Hf<sub>2</sub>Ti<sub>2</sub>IrCu (space group P4/mmm), -3.6% biaxial strain parallel to (001)
functional: LDA
mean atomic volume: 15.6 Å³ per atom

La<sub>2</sub>InO<sub>2</sub> (space group I4/mmm), +1.6% biaxial strain parallel to (001)
functional: HSE06
mean atomic volume: 25.1 Å³ per atom

dichromium phosphide (Cr<sub>2</sub>P) (space group Fm-3m)
functional: r²SCAN
remark: doubtful
mean atomic volume: 14.6 Å³ per atom
measured: Cr2P (Imm2): volume = 12.10 Å³/atom (diffraction)

Tl2Ni3Se4 (space group Fmmm)
functional: MACE-MPA-0 (machine-learned potential)
mean atomic volume: 22.9 Å³ per atom

Ti<sub>2</sub>MoCu<sub>6</sub> (space group P6/mmm), pressurized to 4.5 GPa
functional: PBEsol
mean atomic volume: 12.4 Å³ per atom

Ca<sub>3</sub>Ag<sub>2</sub>Ga (space group P4/mmm), +1% biaxial strain parallel to (100)
functional: HSE06
mean atomic volume: 26.2 Å³ per atom

Pb<sub>2</sub>Cr<sub>3</sub>As<sub>2</sub>O<sub>2</sub> (space group I-4m2), -2% biaxial strain parallel to (001)
functional: r²SCAN
remark: doubtful: it relaxed to a cell whose proportions differ from the given one's by over 8%
mean atomic volume: 17.2 Å³ per atom

Cu<sub>4</sub>ZnCdAl<sub>2</sub>Te<sub>8</sub> (space group Amm2), -1% biaxial strain parallel to (001)
functional: PBEsol
mean atomic volume: 27.0 Å³ per atom

Fe<sub>2</sub>MnPdNi<sub>4</sub> (space group P4/mmm)
functional: SevenNet-0 (machine-learned potential)
mean atomic volume: 12.0 Å³ per atom

Ba<sub>2</sub>MnSO<sub>6</sub> (space group P4/mmm)
functional: HSE06
remark: not the ground state
mean atomic volume: 12.4 Å³ per atom

Ti<sub>2</sub>Nb<sub>2</sub>Ge<sub>3</sub> (space group R-3m)
functional: PBEsol
mean atomic volume: 17.5 Å³ per atom

Ni<sub>3</sub>InSnS<sub>2</sub> (space group R-3m)
functional: r²SCAN+SOC
mean atomic volume: 16.0 Å³ per atom